Calculated properties

Tl2As2SnS6 [P-3], Pb substituting for As, 1 in 6
functional: HSE
computed widest band gap in the vicinity of the Fermi level: 1.468 eV
computed energy separation between the highest filled and lowest empty states: 0.135 eV
total spin magnetic moment of the cell: 1 μ_B
largest single-site spin moment (m_max): 0.114 μ_B
expt.: undoped Tl2As2SnS6 (P-3): band gap = 1.68 eV (powder, diffuse reflectance)

Pb2ZrTiO6 [P4mm], P substituting for O (next to 1 Zr), 16.7% P
functional: GGA-PBEsol
computed widest band gap in the vicinity of the Fermi level: 0.769 eV
computed energy separation between the highest filled and lowest empty states: 0.000 eV

trigonal TiMoSeTe3 [P3m1]
functional: PBE0
computed widest band gap in the vicinity of the Fermi level: 1.063 eV
computed energy separation between the highest filled and lowest empty states: 1.063 eV

hexagonal MoSSe [P-6m2]
functional: DFT-LDA
computed widest band gap in the vicinity of the Fermi level: 0.566 eV
computed energy separation between the highest filled and lowest empty states: 0.566 eV
expt.: MoSSe (Janus 1H monolayer, P3m1): optical gap = 1.75 eV (monolayer, 77 K, photoluminescence)

tetragonal ordered ZnS0.5Se0.5 [P-4m2]
functional: r²SCAN
computed widest band gap in the vicinity of the Fermi level: 2.186 eV
computed energy separation between the highest filled and lowest empty states: 2.186 eV

GaAl2N3 [Cm], Zn substituting for Ga (site 1 of 2), 1 in 6
functional: GGA-PBEsol
remark: doubtful: the moment doesn't fit the electron count, so bands are partly filled on this k-mesh
computed widest band gap in the vicinity of the Fermi level: 3.052 eV
computed energy separation between the highest filled and lowest empty states: 0.000 eV
expt.: GaAl2N3 (alloy, P63mc): band gap = 4.87 eV (film, optical transmittance and reflectance)

orthorhombic boron nitride [Cmc2_1], neutral interstitial H, biaxial ε∥ = +1.6% on (11-20), 32 atoms/cell
functional: GGA-PBEsol
computed widest band gap in the vicinity of the Fermi level: 2.904 eV
computed energy separation between the highest filled and lowest empty states: 0.836 eV
expt.: undoped BN (phase not stated): band gap = 6.4 eV (300 K, indirect)

tetragonal Cs2Na2TeS [P4mm], Sb atom occupying a S lattice site, substitution level 1/4
functional: HSE06@PBE
computed widest band gap in the vicinity of the Fermi level: 1.175 eV
computed energy separation between the highest filled and lowest empty states: 0.785 eV
total spin magnetic moment of the cell: 1 μ_B
largest single-site spin moment (m_max): 0.247 μ_B

trigonal ordered AlP0.5As0.5 [P3m1], neutral interstitial H, simulation box of 36 atoms
functional: HSEsol
computed widest band gap in the vicinity of the Fermi level: 2.153 eV
computed energy separation between the highest filled and lowest empty states: 0.120 eV
largest single-site spin moment (m_max): 0.051 μ_B

monoclinic ordered Ge0.2Si0.8 [Cm], Al atom occupying a Ge lattice site, substitution level 1/6
functional: GGA-PBEsol
remark: doubtful: the k-points may have missed a band edge, or a crossing of bands
computed widest band gap in the vicinity of the Fermi level: 0.341 eV
computed energy separation between the highest filled and lowest empty states: 0.000 eV
expt.: Ge0.2Si0.8 (alloy, amorphous): optical gap = 1.62 eV (film, hydrogenated (a-Si1-xGex:H), glow discharge)

tetragonal HfSnSi2O8 [I-4m2]
functional: GGA-PBE
computed widest band gap in the vicinity of the Fermi level: 2.613 eV
computed energy separation between the highest filled and lowest empty states: 2.613 eV

rhombohedral Y2ScInN4 [R-3m], Ca atom occupying a Sc lattice site, substitution level 1/4
functional: GGA-PBEsol
computed widest band gap in the vicinity of the Fermi level: 0.911 eV
computed energy separation between the highest filled and lowest empty states: 0.000 eV